{"compound": "Na3PS4", "space_group": "I-43m", "system": "+1.5% uniaxial strain along [111]", "method": "PBEsol", "lowest optical phonon at the zone centre (negative if imaginary) [cm⁻¹]": 80.42, "mean electronic relative permittivity": 4.371, "long-wavelength refractive index (mean over directions)": 2.091, "birefringence (extraordinary less ordinary index)": -0.005}
{"compound": "orthorhombic ordered TlCl0.5Br0.5", "space_group": "Imma", "method": "PET-OMAD-S (machine-learned potential)", "bulk modulus [GPa]": 21}
{"compound": "rhombohedral Sc3InZn2O8", "space_group": "R-3m", "method": "MACE-MPA-0 (machine-learned potential)", "bulk modulus [GPa]": 149}
{"compound": "monoclinic ordered CdS0.75Se0.25", "space_group": "Pm", "method": "PBEsol", "theoretical smallest direct gap [eV]": 0.848}
{"compound": "trigonal GaCaGeH", "space_group": "P3m1", "method": "LDA", "volume [Å³ per atom]": 16, "measured": "volume = 17.90 Å³/atom (diffraction)"}
{"compound": "L12 Ni3Ge", "space_group": "Pm-3m", "method": "r2SCAN", "remark": "doubtful", "density of states within about 0.2 eV of the Fermi level [states/eV per atom]": 0.488}
{"compound": "monoclinic Zn2SO", "space_group": "Cm", "system": "+1.5% shear strain between [001] and [100]", "method": "PBE", "mean electron mass [electron masses]": 0.17}
{"compound": "Cs2PbS3", "space_group": "Cmcm", "method": "RPBE", "remark": "doubtful: it includes the strain energy of another functional's geometry", "energy of formation [eV per atom]": -0.6}